DFT results

1. wurtzite cadmium telluride(11-20) surface, 11.7 Å film: DFT (PBEsol) (remark: doubtful: it includes the strain energy of another functional's geometry) specific surface energy 0.24 J m⁻²
2. ordered Sc0.75Ga0.25N [No. 123], neutral vacant Ga site, 32-atom cell: r2SCAN meta-GGA mean outward displacement of first-shell atoms from the defect site 0.182 angstrom, maximum host-atom displacement 0.206 angstrom
3. ordered YTa0.5Nb0.5O4 [No. 3]: SevenNet-0+D3(BJ) (machine-learned potential) aggregate shear-wave velocity VS 3.126 km s⁻¹, θD from elastic constants 449.6 K
4. ordered GaTe0.25Se0.25S0.5 [No. 6]: DFT-LDA (remark: doubtful: it relaxed to a cell whose proportions differ from the given one's by over 8%) cell volume per atom 24.6 Å³ per atom
5. ordered Hf1.5Zr1.5CN2 [No. 38]: DFT (PBEsol) (remark: doubtful) DOS within ~0.4 eV of EF 0.243 states/eV per atom
6. Si2GeSn [R3m], neutral Sn interstitial, 52-atom cell, from the pure elements: MACE-MPA-0 (machine-learned potential) formation energy E_f 2.84 eV
7. gallium(II) sulfide [No. 186], two-dimensional structure, 2 layers: HSE06@PBE computed band-gap energy 2.81 eV [measured: GaS (beta-GaS, hexagonal layered, P63/mmc): band gap = 2.44 eV (few layers, 10.3 nm, spectroscopic imaging ellipsometry)]
8. TiTaO4 [I-4m2], (100) surface, 3.9 Å film: DFT (PBE) net magnetic moment μ 0.09 μB per atom
9. In3PAs2 [No. 156]: HSE06 hybrid DFT computed band-gap energy 0.75 eV [measured: In3PAs2 (alloy, F-43m): band gap = 0.7 eV (0 K, transmission edge and photoluminescence)]
10. RhPb2 [I4/mcm], (101) surface, 8.8 Å film: DFT (PBEsol) DOS within ~0.2 eV of EF 0.577 states/eV per atom
11. HfSn3O8 [No. 10], substitutional Bi impurity at the Sn site (site 2 of 2), 1 in 6: DFT (PBEsol) computed largest eigenvalue gap in the neighborhood of the Fermi level 1.123 eV, computed highest occupied to lowest unoccupied eigenvalue gap 0.000 eV
12. MoSi2-type Hf2Cu(100) surface [No. 139], 7.8 Å film: r2SCAN meta-GGA DOS within ~0.2 eV of EF 0.898 states/eV per atom